* orthorhombic LiNaTe in Pnma: r2SCAN meta-GGA atomic volume 24 Å3/atom; vs measured: volume = 25.07 Å³/atom (diffraction)
* tetragonal BiHfLu in I4/mmm: r2SCAN meta-GGA atomic volume 25 Å3/atom